compound  symmetry  functional  formation energy [eV/atom]  experiment
orthorhombic CuHg2InS4  Pmn2_1, orthorhombic  r2SCAN+rVV10  -0.42  -
thortveitite-type Mg2As2O7  C2/m, monoclinic  r2SCAN+U  -2.14  -
trigonal Ra5Nb4O15  P-3m1, trigonal  r2SCAN meta-GGA  -3.12  -
Bi3FeO6  Cmc21  r2SCAN+U  -1.39  -
HfGeS3  Pnma  HSE06+D3  -1.18  -
tetragonal CaPd2Si2  I4/mmm, tetragonal  r2SCAN meta-GGA  -0.81  -
beta-Nb2N  -  r2SCAN meta-GGA  -1.05  formation enthalpy -255.6 kJ/mol (298.15 K, combustion bomb calorimetry)
ferroelectric LiNbO3  R3c, rhombohedral  r2SCAN+rVV10  -2.85  formation enthalpy -1365.2 kJ/mol (hexagonal, 298 K)
Ba2Al7Si  P4mm  r2SCAN meta-GGA  -0.28  -
monoclinic Pd3Sn4  C2/m, monoclinic  r2SCAN meta-GGA  -0.42  -
tetragonal RhTaO4  I4_1md, tetragonal  r2SCAN meta-GGA  -2.18  -
8H-SiC  -  r2SCAN+rVV10  -0.32  SiC (phase not stated): formation enthalpy -65.3 kJ/mol (298 K)
pyrochlore Ho2Sn2O7  -  r2SCAN meta-GGA  -2.86  -
B35 CoSn  -  r2SCAN meta-GGA  0.06  formation enthalpy -30.1 kJ/mol (298 K)
orthorhombic Ba2UO3N  Immm, orthorhombic  r2SCAN meta-GGA  -2.85  -
orthorhombic HgSnSe  Cmme, orthorhombic  HSE06+D3  -0.28  -
orthorhombic K2CuSb  Cmcm, orthorhombic  r2SCAN meta-GGA  -0.41  -
orthorhombic Bi3InO6  Cmc2_1, orthorhombic  r2SCAN+rVV10  -1.40  -
rhombohedral ThHfZr2N4  R3m, rhombohedral  r2SCAN meta-GGA  -1.87  -
trigonal CaLaAgF6  P3, trigonal  PBE0  -3.55  -
orthorhombic Ba4Ag3In  Pmm2, orthorhombic  r2SCAN meta-GGA  -0.32  -
Nb2SbO6F  Imma  r2SCAN+rVV10  -2.48  -
orthorhombic Ni5Si2  Cccm, orthorhombic  r2SCAN meta-GGA  -0.43  Ni5Si2 (P321): formation enthalpy -0.446 eV/atom (298 K)
monoclinic Ca23CrHf4O32  P2/m, monoclinic  r2SCAN0  -3.31  -